{"formula": "Pa₂HgBaO₇", "sg": "I4̄m2, #119", "xc": "r2SCAN", "calculated direct band gap [eV]": 1.82, "bandgap calculated with spin–orbit coupling (SOC) [eV]": 1.44}
{"formula": "ZnPd(NH3)4(C2O4)2·4H2O", "sg": "I222", "xc": "HSE06", "calculated direct band gap [eV]": 5.12, "bandgap calculated with spin–orbit coupling (SOC) [eV]": 5.02}
{"formula": "C₈H₁₀N₆O₂", "sg": "P2₁/c, #14", "xc": "HSE06", "calculated direct band gap [eV]": 3.69, "bandgap calculated with spin–orbit coupling (SOC) [eV]": 3.68}
{"formula": "Cu₅YS₄", "sg": "Immm, #71", "xc": "HSE06", "calculated direct band gap [eV]": 1.36, "bandgap calculated with spin–orbit coupling (SOC) [eV]": 1.34}
{"formula": "TcAgCl₅", "sg": "P1̄, #2", "xc": "r2SCAN+rVV10", "calculated direct band gap [eV]": 1.01}
{"formula": "FeP2O7", "sg": "P-1", "xc": "HSE06", "calculated direct band gap [eV]": 1.98}
{"formula": "V₂KS₃", "sg": "Cmcm, #63", "xc": "HSE06", "calculated direct band gap [eV]": 0.66}
{"formula": "IrLa₆O₁₂", "sg": "R3̄, #148", "xc": "HSE06", "calculated direct band gap [eV]": 2.34}
{"formula": "MnCu₂I₄", "sg": "P4̄2m, #111", "xc": "HSE06", "calculated direct band gap [eV]": 3.25, "bandgap calculated with spin–orbit coupling (SOC) [eV]": 3.12}
{"formula": "FeIn2S4", "sg": "I-42m", "measured": "FeIn2S4 (alloy, Fd-3m): band gap 1.45 eV (80 K, optical transmission)", "xc": "HSE06", "calculated direct band gap [eV]": 2.20}
{"formula": "BeRb₄As₂", "sg": "R3̄m, #166", "xc": "r2SCAN+rVV10", "calculated direct band gap [eV]": 1.24}
{"formula": "Ga₂Y₄O₉", "sg": "Pbcn, #60", "xc": "r2SCAN", "calculated direct band gap [eV]": 4.22}
{"formula": "Ga₂YBO₆", "sg": "C2/c, #15", "xc": "HSE06", "calculated direct band gap [eV]": 5.43, "bandgap calculated with spin–orbit coupling (SOC) [eV]": 5.37}
{"formula": "HfAg₂F₈", "sg": "P3̄m1, #164", "xc": "HSE06", "calculated direct band gap [eV]": 2.78}
{"formula": "FeAgCl₃", "sg": "C2/m, #12", "xc": "HSE06", "calculated direct band gap [eV]": 3.48}
{"formula": "PmCaKBr₆", "sg": "P3̄1c, #163", "xc": "r2SCAN+rVV10", "remark": "4f levels left out", "calculated direct band gap [eV]": 4.79}
{"formula": "PaScPb₂O₆", "sg": "C2/m, #12", "xc": "HSE06", "calculated direct band gap [eV]": 3.01, "bandgap calculated with spin–orbit coupling (SOC) [eV]": 2.62, "calculated minimum direct band gap with spin-orbit coupling [eV]": 2.71}
{"formula": "PaPb₂Br₈", "sg": "C2/m, #12", "xc": "HSE06", "calculated direct band gap [eV]": 2.99}
{"formula": "C₁₂H₈Cl₂N₂", "sg": "P2₁/c, #14", "xc": "HSE06", "calculated direct band gap [eV]": 2.98, "bandgap calculated with spin–orbit coupling (SOC) [eV]": 2.98}
{"formula": "Cr₂MnTe₄", "sg": "Fd3̄m, #227", "xc": "HSE06", "calculated direct band gap [eV]": 1.04}
{"formula": "C12H24Ca2CoN6O24", "sg": "P-1", "xc": "HSE06", "calculated direct band gap [eV]": 3.60}
{"formula": "C6H9O9P3", "sg": "P-1", "xc": "HSE06", "calculated direct band gap [eV]": 5.00, "bandgap calculated with spin–orbit coupling (SOC) [eV]": 4.98}
{"formula": "MnHg₄Se₅", "sg": "I4̄, #82", "xc": "HSE06", "calculated direct band gap [eV]": 0.53}
{"formula": "Zr3SnO8", "sg": "I-42m", "xc": "HSE06", "calculated direct band gap [eV]": 5.60, "bandgap calculated with spin–orbit coupling (SOC) [eV]": 5.50, "calculated minimum direct band gap with spin-orbit coupling [eV]": 5.59}
{"formula": "C₁₄H₂₆N₄O₈S", "sg": "P1, #1", "xc": "HSE06", "calculated direct band gap [eV]": 6.27, "bandgap calculated with spin–orbit coupling (SOC) [eV]": 6.24}
{"formula": "PuBaKO₄", "sg": "I4mm, #107", "xc": "HSE06", "calculated direct band gap [eV]": 3.14}
{"formula": "C14H16O3S", "sg": "P-1", "xc": "HSE06", "calculated direct band gap [eV]": 4.40, "bandgap calculated with spin–orbit coupling (SOC) [eV]": 4.36}
{"formula": "B6H10", "sg": "Cmc21", "xc": "HSE06", "calculated direct band gap [eV]": 4.77, "bandgap calculated with spin–orbit coupling (SOC) [eV]": 4.77}
{"formula": "Cr₂CdTbO₈", "sg": "I4̄m2, #119", "xc": "HSE06", "remark": "4f levels left out", "calculated direct band gap [eV]": 1.70}
{"formula": "ZrP₂Se₇", "sg": "Fddd, #70", "xc": "HSE06", "calculated direct band gap [eV]": 1.89, "bandgap calculated with spin–orbit coupling (SOC) [eV]": 1.72}
{"formula": "HfThN₂Se", "sg": "P2₁/m, #11", "xc": "HSE06", "calculated direct band gap [eV]": 3.50, "bandgap calculated with spin–orbit coupling (SOC) [eV]": 3.11, "calculated minimum direct band gap with spin-orbit coupling [eV]": 3.45}
{"formula": "KPuVBr6", "sg": "P-31c", "xc": "r2SCAN+U", "calculated direct band gap [eV]": 1.46, "bandgap calculated with spin–orbit coupling (SOC) [eV]": 1.63}